Li3N in P6/mmm, +1% uniaxial strain along [0001], other dimensions held; BLYP; ΔE vs. the undeformed cell 0.464 meV per atom; uniaxial stress (+ tensile, − compressive) 1.392 GPa
SrAu5 in P6/mmm; GGA-PBE; average volume per atom 21.9 Å3/atom [expt.: volume = 21.10 Å³/atom (diffraction)]
NbNBr in Cmmm; PET-OMat-S (machine-learned potential); ΔHf -0.58 eV/atom
ordered Sn₀.₅Ge₀.₅Se₂, two-dimensional crystal, +1.2% biaxial strain in its plane; PET-OMAD-S (machine-learned potential) (remark: without LO-TO splitting); ω_max(Γ) 267 cm^-1
AuCs in Pm3̄m; GGA-PBEsol (remark: without LO-TO splitting); ω_max(Γ) 59 cm^-1
KPrH2 in P-3m1, at 1.5 GPa; GGA-PBEsol; net spin moment 0.64 μB per atom
mercurous fluoride (HgF) in I4/mmm; DFT-LDA; calculated lowest direct bandgap 2.389 eV
Ge₂N₂O in Imm2, +1.5% uniaxial strain along [010]; GGA-PBE; CBM effective mass 0.33 m₀
AuGaSSe in Cm, -0.5% biaxial strain in the (001) plane; PBE+D3(BJ); average volume per atom 21.3 Å3/atom
FeVN₂Cl₂ in P6̄m2, +1% uniaxial strain along [1-100]; rev-vdW-DF2; unit cell dimension a 3.193 angstrom; lattice constant c 10.52 angstrom; ρ_calc 3.705 g/cm³; nearest-neighbor distance averaged over all atoms 2.044 angstrom; d_min(Fe–first shell) 2.415 angstrom; maximum first-shell bond length around iron 2.422 angstrom
Zr₂WHfSi₄ in Pm; SevenNet-0 (machine-learned potential); ΔHf -0.71 eV/atom
fluorite calcium fluoride; DFT-LDA; lowest optical-branch frequency at the BZ center (negative for an imaginary mode) 279.1 cm^-1; relative permittivity εr (electronic contribution, averaged over directions) 2.363; zero-frequency electronic refractive index (directional average) 1.537; optical birefringence (extraordinary minus ordinary) 0.000 [expt.: electronic permittivity = 2.05, refractive index = 1.4 (average value); CaF2 (Fm-3m): size of the birefringence = 0.0025 (evaporated film, from columnar microstructure, optic axis normal to film)]
La2NiS4 in I4/mmm, -1% uniaxial strain along [001]; GGA-PBE; average volume per atom 23.1 Å3/atom
RuZrMo₄N₆ in P3m1; GGA-PBE; DOS within ~0.4 eV of EF 0.550 states/eV per atom
CoNi₃ in P6₃/mmc; r²SCAN; ΔHf 0.01 eV/atom
Ag₄CuInSn₂ in Pm, -2% biaxial strain in the (010) plane; r²SCAN; unit cell dimension a 5.713 angstrom; cell parameter along the b axis 4.660 angstrom; lattice constant c 5.760 angstrom; ρ_calc 9.174 g/cm³; nearest-neighbor distance averaged over all atoms 2.775 angstrom; d_min(Cu–first shell) 2.684 angstrom